compound & symmetry & system & functional & remark & result & experiment \\
\hline
monoclinic GeSi$_{5}$N$_{8}$ & Pm & carbon at the nitrogen position (site 5 of 8), 12.5% C & DFT-r2SCAN & - & calculated widest band gap in the vicinity of the Fermi level 2.508 eV; calculated E$_{gap}$ (HOMO-LUMO) 0.826 eV & - \\
antifluorite Li2Te & Fm-3m & As substituting for Te, 12.5% As & DFT (LDA) & doubtful: the moment doesn't fit the electron count, so bands are partly filled on this k-mesh & calculated widest band gap in the vicinity of the Fermi level 1.972 eV; calculated E$_{gap}$ (HOMO-LUMO) 0.000 eV & - \\
La2Ti2SiO9 & C2/m & Y substituting for La (7-fold site), 1 in 4 & PBEsol0 & - & calculated widest band gap in the vicinity of the Fermi level 4.943 eV; calculated E$_{gap}$ (HOMO-LUMO) 4.943 eV & - \\
CuH & P63mc & neutral H interstitial, 48-atom cell & vdW-DF2 & - & calculated widest band gap in the vicinity of the Fermi level 0.542 eV; calculated E$_{gap}$ (HOMO-LUMO) 0.000 eV & - \\
orthorhombic AlInMgO$_{4}$ & Imma & - & DFT-PBEsol & - & calculated widest band gap in the vicinity of the Fermi level 2.634 eV; calculated E$_{gap}$ (HOMO-LUMO) 2.634 eV & - \\
KCaCO3F & P-6m2 & neutral Ca vacancy, 28-atom cell & HSE06@PBE & - & calculated widest band gap in the vicinity of the Fermi level 6.319 eV; calculated E$_{gap}$ (HOMO-LUMO) 0.483 eV & - \\
trigonal SnSSe & P3m1 & phosphorus at the selenium position (site 2 of 3), 1 in 12 & LAK & doubtful: the moment doesn't fit the electron count, so bands are partly filled on this k-mesh & calculated widest band gap in the vicinity of the Fermi level 0.749 eV; calculated E$_{gap}$ (HOMO-LUMO) 0.000 eV & SnSSe (alloy, P-3m1): band gap = 1.59 eV (nanostructure, diffuse reflectance) \\
tetragonal Li$_{2}$NaPS$_{4}$ & I-4 & - & DFT (LDA) & - & calculated widest band gap in the vicinity of the Fermi level 2.292 eV; calculated E$_{gap}$ (HOMO-LUMO) 2.292 eV & - \\
monoclinic Al$_{3}$In$_{2}$Sb$_{2}$As$_{3}$ & Cm & tellurium at the antimony position (next to 1 Al and 3 In), 1 in 6 & revTPSS & - & calculated widest band gap in the vicinity of the Fermi level 0.385 eV; calculated E$_{gap}$ (HOMO-LUMO) 0.000 eV & - \\
orthorhombic Zr$_{2}$SnHfO$_{6}$S$_{2}$ & Fmm2 & copper at the zirconium position, 1 in 4 & DFT-HSE06 & doubtful & calculated widest band gap in the vicinity of the Fermi level 2.604 eV & - \\
rhombohedral TiSiC$_{2}$ & R3m & boron at the carbon position (next to 1 Si and 3 Ti), 1 in 14 & DFT-PBE & - & calculated widest band gap in the vicinity of the Fermi level 0.807 eV; calculated E$_{gap}$ (HOMO-LUMO) 0.000 eV & - \\
GeSb$_{2}$Se$_{4}$ & - & tin at the antimony position (site 2 of 2) in a sheet, 1 in 8 & DFT-PBEsol & - & calculated widest band gap in the vicinity of the Fermi level 0.250 eV; calculated E$_{gap}$ (HOMO-LUMO) 0.000 eV & - \\